First-principles data

[DFT (PBEsol)] BiSbTe3, 2D form: CBM depth below vacuum = 4.40 eV
[PET-MAD-S 1.6 (machine-learned potential)] Hf2TaC3 (hafnium tantalum carbide) (space group I4/mmm): min. optical phonon freq. at Γ (imag. as negative) = 113.4 cm⁻¹
[SCAN] sodium fluoride (NaF) (space group Fm-3m), with the lattice vectors of AgF: computed band gap = 6.11 eV; vs expt.: unstrained NaF (phase not stated): band gap = 11.5 eV (single crystal, direct)
[DFT (PBEsol)] CuZnSi2O6 (space group R3): heat of formation = -2.05 eV per atom
[PET-OMAD-S (machine-learned potential)] lanthanum oxyselenide (La2O2Se) (space group P-3m1), (10-10) plane strained biaxially by +1%: strain energy = 1.510 meV atom⁻¹, average in-plane stress (σ_xx + σ_yy)/2 (tensile > 0) = 1.228 GPa
[PBE+D3(BJ)] CdSbSnI (space group Pmmn), 0.5 GPa: cell volume per atom = 29.6 Å³/atom
[PBE+D3] ordered AlAs0.5Sb0.5 (space group P-4m2), with the lattice vectors of Ga2AsSb: min. optical phonon freq. at Γ (imag. as negative) = 80.43 cm⁻¹
[WC] intermetallic Ru2CoNi (space group Pmm2): N(E) within ~0.2 eV of E_F = 1.262 states/eV per atom, average band velocity magnitude at E_F = 2.698 10⁵ m/s, spin polarisation of the electronic states near the Fermi level = -7.85 %, maximum site-projected spin moment = 1.218 μ_B
[MACE-MPA-0 (machine-learned potential)] Zr6VTe2 (space group P-62m): cell volume per atom = 21.5 Å³/atom
[PBE+D3(BJ)] ordered Ga0.5Al0.5N (space group Pmn2_1): cell volume per atom = 11.0 Å³/atom
[r2SCAN meta-GGA] GaScAl2O6 (space group Pmma), Pmma order with 33% unlike pairs: heat of formation = -3.06 eV per atom
[WC] ordered In0.75Ga0.25P0.5As0.5 (space group Cm), (010) plane strained biaxially by -1.6%: strain energy = 5.115 meV atom⁻¹, average in-plane stress (σ_xx + σ_yy)/2 (tensile > 0) = -2.043 GPa
[r2SCAN meta-GGA] GeSn2N4 (space group Pm), 2 GPa: CBM effective mass = 0.17 m₀
[DFT (PBE)] ordered Hf0.25Ti0.75O2 (space group Cm), (100) plane strained biaxially by -1.5%: computed band gap = 2.80 eV
[DFT-LDA] L12 Ni3Pt (space group Pm-3m): elastic stiffness coefficient c12 = 221.1 GPa, elastic stiffness coefficient c44 = 150.8 GPa, maximum site-projected spin moment = 0.628 μ_B, isotropic Poisson ratio (VRH) = 0.322, longitudinal sound velocity v_l (polycrystalline) = 5.460 km s⁻¹, polycrystalline transverse sound velocity = 2.801 km s⁻¹
[PET-MAD-S 1.6+D3(BJ) (machine-learned potential)] Sc5AlN6 (space group C2/m) (remark: without LO-TO splitting): highest Γ-point phonon frequency = 717 cm⁻¹
[DFT (PBEsol)] PdCo (space group P3m1): heat of formation = 0.09 eV per atom
[DFT (PBE)] Nd6Co2Sn (space group Immm): cell volume per atom = 27.9 Å³/atom
[DFT (PBEsol)] BAl3As4 (space group Amm2), (100) plane strained biaxially by -1.5%: cell volume per atom = 20.1 Å³/atom
[MACE-MPA-0 (machine-learned potential)] VTiSi (vanadium titanium silicide) (space group F-43m) (remark: without LO-TO splitting): highest Γ-point phonon frequency = 366 cm⁻¹
[DFT (PBEsol)] Ga5AlAs6 (gallium aluminum arsenide) (space group P3m1): cell volume per atom = 23.0 Å³/atom
[HSE06@PBE] GaAl2B3N6 (space group Cm), -3% uniaxial strain along [100]: computed lowest direct band-gap energy E_dir = 5.761 eV
[DFT-LDA] intermetallic CuIn (space group Pm-3m): N(E) within ~0.2 eV of E_F = 0.386 states/eV per atom
[PBE+D3(BJ)] AlPS2Te2 (space group C2), +1.5% biaxial strain in the (001) plane: cell volume per atom = 28.8 Å³/atom
[PBE+U] NaFeTi2F11 (sodium iron titanium fluoride) (space group C2/m): cell volume per atom = 13.4 Å³/atom
[DFT-LDA] FeNi2Te4 (iron nickel telluride) (space group Fd-3m): N(E) within ~0.4 eV of E_F = 0.612 states/eV per atom
[rigid-ion Morse (force field)] ordered Sn0.5Ge0.5O2 (space group Cmmm), +1% strain applied along the [100] axis: min. optical phonon freq. at Γ (imag. as negative) = 172.7 cm⁻¹
[DFT-LDA] ordered Sr0.5Ca0.5Zr0.5Ti0.5O3 (space group P-42c), +2% strain along the [001] axis, no transverse cell relaxation: mean NN distance = 2.082 Å, shortest O nearest-neighbour distance = 1.931 Å, maximum distance from O to its first-shell neighbors = 2.062 Å
[rev-vdW-DF2] chromium thiobromide (CrSBr) (space group Pmmn), 2 GPa (remark: without LO-TO splitting): highest Γ-point phonon frequency = 364 cm⁻¹; vs expt.: CrSBr (orthorhombic layered, Pmmn) at ambient pressure: highest zone-centre phonon = 367.5 cm⁻¹ (single crystal, Raman scattering)
[rVV10] GeBi4Te7 (space group P-3m1): cell volume per atom = 34.8 Å³/atom
[DFT (PBEsol)] Hf2CN (space group P4/mmm): cell volume per atom = 11.8 Å³/atom
[SevenNet-0 (machine-learned potential)] intermetallic TiCo2Al (space group P4/mmm), -1.6% strain applied along the [001] axis: cell volume per atom = 12.4 Å³/atom